Computed values

Within HSE03, 2H-gold(11$\bar{2}$0) (5.7 Å thick layer) is found to have a calculated energy band gap of 0.00 eV. In the lab, bulk Au (Fm-3m) shows a band gap of 0 eV (a metal, no gap).

Within r2SCAN meta-GGA, sodium replacing strontium (5-fold site) in HgSr$_{2}$P$_{2}$ (Cmc2$_{1}$, no. 36) (25% Na doping) (remark: doubtful) is found to have a b of 16.72 Å.

In$_{4}$AuNi (P4/mmm, no. 123) was studied in GGA-PBEsol, where its lowest zone-center optical phonon frequency (negative if imaginary) equals 76.15 1/cm.

Zn$_{4}$SiGe$_{3}$O$_{12}$ (P$\bar{1}$, no. 2) was studied in DFT-LDA (remark: doubtful: it includes the strain energy of another functional's geometry), where its E$_{f}$ equals -1.98 eV per atom.

Bromine replacing sulfur (site 3 of 4) in ordered SnS$_{1.6}$Se$_{0.4}$ (P$\bar{3}$m1, no. 164) (1 out of 24) was studied in DFT-LDA (remark: doubtful), where its total spin magnetic moment of the cell equals 0.006 μ_B and its largest atomic spin magnetic moment equals 0.000 μ_B.

Cu2HfAs2 (P-3m1) was studied in MS1, where its DOS within ~0.4 eV of E$_{F}$ equals 0.200 states/eV per atom.

Indium replacing zinc in Zn$_{2}$Ba$_{3}$P$_{4}$ (C2/m, no. 12) (1 out of 8) was studied in r²SCAN+D3(BJ) (remark: doubtful), where its total spin magnetic moment of the cell equals 0.330 μ_B and its largest atomic spin magnetic moment equals 0.015 μ_B.

Ga$_{2}$IrO$_{6}$(010) (Pnnm, no. 58) (10.3 Å thick layer) was studied in GGA-PBEsol, where its DOS within ~0.2 eV of E$_{F}$ equals 0.546 states/eV per atom.

Within HSE12, NbScGe (I4/mmm, no. 139) is found to have a calculated energy band gap of 0.00 eV.

NbSeI$_{3}$ (C2/c, no. 15) was studied in HSE06+D3, where its calculated largest energy gap near the Fermi level equals 1.586 eV and its calculated ε(lowest unoccupied) − ε(highest occupied) equals 1.586 eV.

Within DFT-LDA, BiBaS$_{2}$F (P4/nmm, no. 129) (remark: doubtful: it includes the strain energy of another functional's geometry) is found to have an E$_{f}$ of -1.90 eV per atom.

Within DD-r²SCANH, tetragonal PbTiO3 (P4mm) is found to have a calculated largest energy gap near the Fermi level of 3.439 eV and a calculated ε(lowest unoccupied) − ε(highest occupied) of 3.439 eV.

Within SOGGA, MoWTaP$_{3}$ (Pmm2, no. 25) is found to have a DOS within ~0.4 eV of E$_{F}$ of 0.370 states/eV per atom.

Gold replacing tin in LiNbO3-type zinc metastannate (1 out of 8) was studied in r2SCAN meta-GGA, where its total spin magnetic moment of the cell equals 1 μ_B and its largest atomic spin magnetic moment equals 0.450 μ_B.

Within PET-OMAD-S (machine-learned potential), a neutral magnesium-site vacancy (next to 3 Ag, 1 Ga and 10 Mg) in GaAg$_{2}$Mg$_{6}$ (P$\bar{3}$m1, no. 164) (36-atom simulation cell, with respect to the elemental phases) is found to have an E$_{f}$ of 0.14 eV.

Cr$_{2}$MnAg$_{2}$S$_{6}$(010) (C2/m, no. 12) (10.2 Å thick layer) was studied in GGA-PBEsol, where its conduction band minimum below the vacuum level equals 4.78 eV.

LaPtGe3 (P2/m) was studied in r2SCAN meta-GGA, where its mean atomic volume equals 21.0 Å³/atom.

Within HSE06 hybrid DFT, Al substituting for Sc in wolframite-type ScNbO4 (P2/c) (1 in 4) is found to have a calculated largest energy gap near the Fermi level of 5.126 eV and a calculated ε(lowest unoccupied) − ε(highest occupied) of 5.126 eV. In the lab, undoped ScNbO4 (monoclinic wolframite-type, P2/c) shows a band gap of 4.8 eV (powder, UV-vis diffuse reflectance).

Within r²SCAN+D3(BJ)-ATM, a neutral Te vacancy (7-fold site) in Cs2BaSn2Te4 (C2/m) (27-atom cell, from the pure elements) is found to have an E$_{f}$ of 2.37 eV.

Within rVV10, a sheet of Mo$_{3}$W$_{2}$S$_{6}$Se$_{4}$ (Cm, no. 8) (1 layer thick) is found to have an E$_{f}$ of -0.70 eV per atom.

A neutral titanium-site vacancy in NbTaTi$_{2}$C$_{4}$ (I4/mmm, no. 139) (32-atom simulation cell, with respect to the elemental phases) was studied in r2SCAN meta-GGA, where its E$_{f}$ equals 6.56 eV.

PdBaP(100) (I4$_{1}$md, no. 109) (8.7 Å thick layer) was studied in GGA-PBEsol, where its work function equals 2.82 eV.

A neutral indium-site vacancy (site 1 of 8) in In$_{8}$P$_{4}$As$_{3}$Sb (P3m1, no. 156) (48-atom simulation cell, with respect to the elemental phases) was studied in HSE06 hybrid DFT (remark: doubtful: it includes the strain energy of another functional's geometry), where its E$_{f}$ equals 4.87 eV.

Ti$_{2}$ZrN$_{3}$ (P$\bar{3}$m1, no. 164) was studied in GGA-PBEsol, where its DOS within ~0.4 eV of E$_{F}$ equals 0.371 states/eV per atom.

Cu$_{2}$PtRh(11$\bar{2}$0) (R3m, no. 160) (5.3 Å thick layer) was studied in SOGGA, where its DOS within ~0.2 eV of E$_{F}$ equals 1.254 states/eV per atom.

PbMgSe$_{2}$ (R3m, no. 160) was studied in GGA-PBEsol, where its lowest zone-center optical phonon frequency (negative if imaginary) equals 74.96 1/cm.

Within r2SCAN meta-GGA, Sn substituting for Pt in PtSi2 (Pnnm) (1 in 8) is found to have a substitution energy of 2.70 eV.

Sr2RuGa6 (P-3) was studied in HSE06 hybrid DFT, where its DOS within ~0.4 eV of E$_{F}$ equals 0.332 states/eV per atom.

Within N12, CoRuSc$_{4}$(100) (I422, no. 97) (15.6 Å thick layer) (remark: doubtful: it includes the strain energy of another functional's geometry) is found to have a surface energy γ of 1.51 J m-2.

Ge substituting for Ga in BaSbGaS4 (P21/m) (1 in 4) was studied in GGA-PBEsol, where its substitution energy equals 1.52 eV.

Within GGA-PBEsol, niobium replacing titanium in Ir$_{3}$Ti (P6$_{3}$/mmc, no. 194) (1 out of 6) is found to have a DOS within ~0.4 eV of E$_{F}$ of 0.789 states/eV per atom.

Within PET-OMAD-S (machine-learned potential), the (100) surface of SbTeSe (C2/m) (12.5 Å film) is found to have a surface energy γ of 0.21 J m-2.